## Sc6In2CN (P4/mmm), 1 + 1 superlattice
mBEEF results
remark: doubtful: it includes the strain energy of another functional's geometry
heat of formation: -1.0 eV atom⁻¹

## Sr3Ca3SeTeS4 (P1), 1 + 1 superlattice
r²SCAN results
cell volume per atom: 27 A^3/atom

## Ni4In3Sn3 (P2/m), superlattice with 1/1 periodicity
BLYP results
remark: doubtful: it includes the strain energy of another functional's geometry
heat of formation: 0.1 eV atom⁻¹

## Ta2MoFe (P4/mmm)
DFT-LDA results
net spin moment: 0.1 μB per atom

## Zr2Al (Cmcm)
HSE results
D(E) averaged from about 0.4 eV below to about 0.4 eV above E_F: 0.653 states/eV per atom

## CrCu3 (Pm-3m)
GGA-PBEsol results
remark: not the ground state
maximum atom-resolved spin moment: 0.000 μ_B

## IrSnPb (P4/nmm), superlattice with 1/1 periodicity
mBEEF results
D(E) averaged from about 0.4 eV below to about 0.4 eV above E_F: 0.413 states/eV per atom

## L21 MnFe2Si
rMS-RPBEl results
D(E) averaged from about 0.4 eV below to about 0.4 eV above E_F: 0.724 states/eV per atom
maximum atom-resolved spin moment: 2.600 μ_B

## MoCr2 (Fd-3m)
r²SCAN results
cell volume per atom: 13 A^3/atom

## CsRbC2N2 (Pm), superlattice with 1/1 periodicity
GGA-PBEsol results
strong-absorption edge at α = 10 × 10⁴ cm⁻¹: 5.649 eV
R at 589 nm: 6.983 %
real part of the complex refractive index at 589 nm: 1.718
extinction coefficient k at 589 nm: 0.000
real part of the complex refractive index at 193 nm: 2.194
extinction coefficient k at 193 nm: 0.370

## Zn2CrWN4 (P3m1), superlattice with 1/1 periodicity
SOGGA results
D(E) averaged from about 0.4 eV below to about 0.4 eV above E_F: 0.132 states/eV per atom

## 2H-AgGaO2
MACE-MPA-0 (machine-learned potential) results
cell volume per atom: 13 A^3/atom
measured: AgGaO2 (Pna21): volume = 13.59 Å³/atom (293 K, diffraction)

## CaFeRuNi3 (P6/mmm), superlattice with 1/1 periodicity
GGA-PBEsol results
D(E) averaged from about 0.4 eV below to about 0.4 eV above E_F: 1.137 states/eV per atom
spin polarization around the Fermi energy: -37.71 %
maximum atom-resolved spin moment: 2.673 μ_B

## MgCo2Zn3Si2 (P3m1)
r²SCAN results
cell volume per atom: 13 A^3/atom

## Co2Ni (Pnma)
EAM (force field) results
Voigt–Reuss–Hill shear modulus: 69.46 GPa
isotropic Young's modulus in the Voigt–Reuss–Hill (VRH) scheme: 184.5 GPa
maximum zone-centre phonon frequency ω_max of the modelled cell: 317.4 cm-1
ν_H: 0.328
longitudinal sound velocity v_l (polycrystalline): 5.544 km/s
isotropic aggregate V_S: 2.805 km/s

## CaAu3Ga (I4mm)
HSE results
remark: doubtful: it includes the strain energy of another functional's geometry
heat of formation: -0.5 eV atom⁻¹

## TaNbAsP (Pm), superlattice with 2/2 periodicity
HSE results
calculated band-gap energy: 0.0 eV

## MnCoNi2 (P4/mmm)
GGA-PBEsol results
heat of formation: 0.0 eV atom⁻¹

## TiCoGe (Pnma)
optPBE-vdW results
D(E) averaged from about 0.4 eV below to about 0.4 eV above E_F: 0.765 states/eV per atom

## Ba3SrCa4Sn2Si2 (Pm), superlattice with 1/1 periodicity
PET-OMat-S (machine-learned potential) results
cell volume per atom: 35 A^3/atom

## ScSb (P63/mmc)
GGA-PBEsol results
D(E) averaged from about 0.4 eV below to about 0.4 eV above E_F: 0.263 states/eV per atom

## MgMnSe2 (P4/mmm), superlattice with 1/1 periodicity
PET-OMat-S (machine-learned potential) results
remark: not the ground state
Voigt–Reuss–Hill shear modulus: 36.78 GPa
isotropic Young's modulus in the Voigt–Reuss–Hill (VRH) scheme: 91.31 GPa
ν_H: 0.241
longitudinal sound velocity v_l (polycrystalline): 4.739 km/s
isotropic aggregate V_S: 2.767 km/s
θ_D from elastic constants: 333.8 K

## Rh3Co (Pm-3m)
GGA-PBEsol results
unit-cell parameter a: 3.722 Å
density: 11.84 g/cm³
average nearest-neighbor distance: 2.632 Å
mean nearest-neighbour (NN) distance of cobalt for a coordination number of 12: 2.632 Å

## Pd2AlCu (Pmma), 2 + 2 superlattice
HSE results
heat of formation: -0.7 eV atom⁻¹

## SrCuP (P-6m2)
TPSS results
D(E) averaged from about 0.4 eV below to about 0.4 eV above E_F: 0.257 states/eV per atom

## CdI2-type SiS2
DD-RSH-CAM results
calculated band-gap energy: 2.6 eV

## Ba3STe2 (P-3m1)
TASK results
calculated band-gap energy: 2.9 eV

## Mg2Ag3Hg (P-3m1)
r²SCAN results
heat of formation: -0.1 eV atom⁻¹

## ordered Hf0.5Ti0.5Ag (P4mm), superlattice with 1/1 periodicity
GGA-PBEsol results
calculated band-gap energy: 0.0 eV

## BaLaCuS3 (P2_1/m)
r²SCAN results
heat of formation: -2.0 eV atom⁻¹

## OsMnSn4 (I422)
r²SCAN results
remark: doubtful: it includes the strain energy of another functional's geometry
heat of formation: 0.0 eV atom⁻¹

## ZnInAsS (R3m)
SevenNet-0 (machine-learned potential) results
heat of formation: -0.4 eV atom⁻¹